Simulation summary

| Compound | Space group | Case | Method | Remark | Result | observed |
|---|---|---|---|---|---|---|
| rhombohedral elemental bismuth | - | - | B3LYP | - | bulk modulus 14 GPa | bulk modulus = 31.5 GPa (I) |
| rock-salt sodium bromide | - | - | DFT-HSE06 | - | volume 26.9 Å³/atom | volume = 26.64 Å³/atom (diffraction) |
| RbCuZrS<sub>3</sub> | Cmcm | - | DFT-r2SCAN | - | lattice constant b 14.745 Å; lattice constant c 9.825 Å | b = 14.621 Å (single crystal, 293 K, single-crystal X-ray diffraction, on the paper's own axes) |
| La3Ni | Pnma | - | DFT-HSE06 | - | net magnetic moment 0.00 μB/atom | - |
| thorium(IV) oxide | Fm-3m | - | optB86b-vdW | - | elastic constant C33 360 GPa; elastic constant C44 75.7 GPa; elastic constant C66 75.7 GPa | C44 = 79.48 GPa (fluorite, single crystal, 300 K, time-domain Brillouin scattering) |
| InGaO<sub>3</sub> II | - | geometry optimized with r2SCAN | QSGW with the vertex | - | calculated least direct gap 4.95 eV | InGaO3 (β-Ga2O3 type, C2/m): band gap = 3.3 eV (approximate) |
| L10 TiRh | - | - | optB88-vdW | - | spin moment of Ti 0.00 μB | - |
| AgBiP2S6 | P-1 | - | rVV10 | - | lattice constant a 6.507 Å; lattice constant b 7.219 Å; lattice constant c 9.667 Å; cell angle α 91.64 degrees; cell angle β 91.54 degrees; cell angle γ 95.08 degrees | a = 6.383, b = 7.144, c = 9.537 Å (single crystal, 298 K, single-crystal X-ray diffraction, on the paper's own axes) |
| sodium aluminum hexafluoride | P2<sub>1</sub>/c | - | B3LYP | - | calculated least direct gap 9.35 eV | - |
| La3LuSe6 | Pnnm | - | vdW-DF3-opt2 | - | lattice constant a 14.631 Å; lattice constant b 17.611 Å; lattice constant c 4.157 Å | a = 14.62, b = 17.574, c = 4.154 Å (single crystal, 193 K, single-crystal X-ray diffraction, on the paper's own axes) |
| CsYCdSe<sub>3</sub> | Cmcm | based on the r²SCAN-rVV10 crystal structure | DFT-HSE06 | - | calculated band gap 3.14 eV | optical gap = 2.54 eV (for light along the 11.1 Å axis, at an unstated temperature, by optical absorption, on a single crystal) |
| rock-salt strontium monoxide | - | - | rev-vdW-DF2 | - | bulk modulus 92 GPa | bulk modulus = 91.2 GPa (adiabatic) |
| zinc-blende copper monofluoride | - | - | LAK | - | lattice constant a 4.852 Å | - |
| NaCrSi<sub>2</sub>O<sub>6</sub> | C2/c | - | MS2 | - | isotropic shear modulus 78.1 GPa; isotropic Young's modulus 195 GPa; isotropic Poisson's ratio 0.251; elastic constant C11 227 GPa; elastic constant C12 93.1 GPa; elastic constant C13 60.0 GPa | - |
| mercury thioindate | Fd-3m | - | BEEF-vdW | - | formation energy -0.43 eV/atom | - |
| europium oxysulfate | C2/c | - | r2SCAN+rVV10 | - | spin moment of Eu 5.97 μB; spin moment of O 0.15 μB | - |
| DyNiSb | F-43m | - | BLYP | - | lattice constant a 6.468 Å | a = 6.308 Å (diffraction) |
| cubanite (CuFe<sub>2</sub>S<sub>3</sub>) | Pnma | - | DFT-PBE | in its own antiferromagnetic order | net magnetic moment 0.00 μB/atom | - |
| KBH4 | P42/nmc | - | vdW-DF3-opt2 | - | calculated least direct gap 5.89 eV | - |
| Mo2S3 | P21/m | - | vdW-DF-cx | - | formation energy -0.82 eV/atom | formation enthalpy = -387 kJ/mol, or -0.802 eV/atom (298 K) |
| niobium(V) bromide | P-1 | based on the r²SCAN-rVV10 crystal structure | an optimally tuned hybrid with spin-orbit coupling | - | calculated least direct gap 3.11 eV | - |
| half-Heusler ZrCoSb | F-43m | - | BLYP | - | lattice constant a 6.192 Å | a = 6.068 Å (MgAgAs type (half-Heusler)) |
| Cu3SbSe3 | Pnma | - | r2SCAN0 | - | calculated band gap 2.35 eV | band gap = 0.95 eV (powder, 295 K, optical absorption edge) |
| osmium ditelluride | Pa-3 | - | B3LYP | - | formation energy -0.11 eV/atom | - |
| vuorelainenite (MnV<sub>2</sub>O<sub>4</sub>) | - | - | DFT-PBE | - | bulk modulus 170 GPa | - |
| YbVO4 | I41/amd | - | PBE0 | - | volume 12.9 Å³/atom | volume = 12.87 Å³/atom (diffraction) |
| triclinic cupric tungstate | - | - | AM05 | - | volume 11.4 Å³/atom | volume = 11.02 Å³/atom (diffraction) |
| CsInTe2 | C2/c | - | DFT-r2SCAN | - | calculated least direct gap 1.84 eV | - |
| Cd12Ge17B8O58 | P-4 | - | BEEF-vdW | - | formation energy -1.67 eV/atom | - |
| potassium trihydrogen selenite | Pbcn | - | r2SCAN+rVV10 | - | volume 12.6 Å³/atom | - |
| cubic Laves phase NbCo<sub>2</sub> | - | - | revPBE | - | spin moment of Nb 0.04 μB; spin moment of Co 0.35 μB | - |
| ThSi2-type barium digermanide | - | - | DFT-r2SCAN | - | lattice constant a 4.801 Å; lattice constant c 14.694 Å | a = 4.769, c = 14.737 Å (diffraction) |